DFT results

Crystal & Space group & Case & Functional & Remark & Result & lab value \\
\hline
Sc$_{2}$InAl$_{3}$N$_{6}$ & No. 8 & - & PET-OMat-S (machine-learned potential) & without LO-TO splitting & highest optical phonon frequency at Γ 719 1/cm & - \\
HfZr$_{2}$O$_{6}$ & No. 164 & pressure: 2 GPa & GGA-PBE & - & ΔV/V -0.821 % & - \\
AgAu$_{3}$Cu$_{2}$Sn$_{2}$ & No. 6 & -3% isotropic strain within the (001) plane & GGA-PBE & - & distance from silver to the furthest atom in its first coordination sphere 3.080 angstrom; perpendicular strain ε$_{⊥}$ along the (001) normal 5.004 % & - \\
LiCrO$_{2}$ (lithium chromium oxide) & No. 12 & - & GGA-PBEsol & - & net spin moment 0.00 μB/atom & - \\
In2MnFeO6 & P-6m2 & - & PET-OMat-S (machine-learned potential) & - & B$_{0}$ 160 GPa & - \\
InGa2P3 & P3m1 & -3% uniaxial strain along [0001] & PW91 & - & calculated E$_{gap}$ 0.96 eV & - \\
W$_{2}$MoTe$_{6}$ & - & nanosheet & SCAN & - & electron affinity 3.57 eV & - \\
Ca6CoNiTi2O12 & R32 & - & GGA-PBEsol & - & net spin moment 0.23 μB/atom & - \\
tetragonal TiMoIr3Co3 & P-4m2 & - & LAK & - & density of states within about 0.2 eV of the Fermi energy 0.520 states/eV per atom & - \\
Tl$_{8}$SeS$_{4}$Te$_{3}$ & No. 35 & - & PET-OMat-S (machine-learned potential) & - & volume 31.0 Å³ per atom & - \\
TaNbO$_{5}$ & No. 6 & (010)-plane biaxial strain: +2%, cell clamped out of plane & GGA-PBE & doubtful & hole effective mass m$_{h}$* harmonically averaged over directions 2.248 m_0 & - \\
MgZnO$_{2}$ & No. 26 & under uniaxial strain of +1% in the [100] direction & GGA-PBEsol & - & volume 11.9 Å³ per atom & - \\
SrFe$_{2}$As$_{2}$O$_{8}$ & No. 148 & - & PBE+U & - & formation energy per atom -1.89 eV/atom & - \\
TaWMoS6 & - & sheet & GGA-PBEsol & - & density of states within about 0.2 eV of the Fermi energy 0.339 states/eV per atom & - \\
AgBiSeTe & No. 160 & -1.2% isotropic strain within the (11$\bar{2}$0) plane & CHGNet 0.3.0 (machine-learned potential) & - & strain energy per atom 0.155 meV/atom; average in-plane stress (tensile positive) -0.041 GPa & - \\
Ce$_{3}$ZrO$_{8}$ & No. 12 & - & PET-OMat-S (machine-learned potential) & - & volume 13.0 Å³ per atom & - \\
LaRhGe$_{3}$ & No. 107 & -1.5% isotropic strain within the (110) plane & r²SCAN & - & calculated E$_{gap}$ 0.00 eV & unstrained LaRhGe3 (I4mm): band gap 0 eV (a metal, no gap) \\
SnHfSiO$_{6}$ & No. 1 & using the GeHfSiO$_{6}$ cell parameters & GGA-PBEsol & - & mean nearest-neighbor separation 1.760 angstrom; avg. NN distance at the Sn site (4 neighbors) 1.944 angstrom & - \\
Ba2AlTaO6 & Fm-3m & - & GW (G₀W₀@PBEsol) & - & calculated E$_{gap}$ 5.26 eV & - \\
PbReO$_{3}$ & No. 186 & - & MACE-MPA-0 (machine-learned potential) & doubtful: it relaxed to a cell whose proportions differ from the given one's by over 8% & elastic constant C$_{44}$ 10.11 GPa; isotropic Poisson ratio (VRH) 0.355; longitudinal wave speed c$_{L}$ in a polycrystal 2.814 km s⁻¹; aggregate shear-wave velocity V$_{S}$ 1.335 km s⁻¹; Debye temperature Θ$_{D}$ from the average sound velocity 178.7 K & - \\
Mn2ReCSn & P4/mmm & - & MACE-MPA-0 (machine-learned potential) & - & volume 12.8 Å³ per atom & - \\
EuBi$_{3}$ & No. 123 & - & AM05+U & - & density of states within about 0.4 eV of the Fermi energy 0.530 states/eV per atom; maximum atom-resolved spin moment 6.767 μB & - \\
SnPtS$_{4}$ & No. 12 & - & PBE+D3(BJ) & doubtful & hole effective mass m$_{h}$* harmonically averaged over directions 0.598 m_0 & - \\
HfTe$_{2}$ (hafnium ditelluride) & No. 164 & pressure: 8 GPa & PBE+D3(BJ) & - & lattice parameter a 3.681 angstrom; lattice parameter c 6.249 angstrom; volumetric mass density 9.823 g/cm3; mean nearest-neighbor separation 2.805 angstrom; d$_{min}$(Hf–first shell) 2.805 angstrom; distance from hafnium to the furthest atom in its first coordination sphere 2.805 angstrom & HfTe2 (1T, P-3m1) at ambient pressure: a = 3.95, c = 6.69 Å \\